{"formula": "Ti6Co8Ni8Si7", "sg": "Fm-3m, no. 225", "xc": "DFT (r2SCAN)", "formation enthalpy [eV per atom]": -0.6}
{"formula": "molybdenum trifluoride", "sg": "Pnma, no. 62", "xc": "DFT (r2SCAN)", "volume [Å3/atom]": 14, "experiment": "MoF3 (Pm-3m): volume 14.81 Å³/atom (diffraction)"}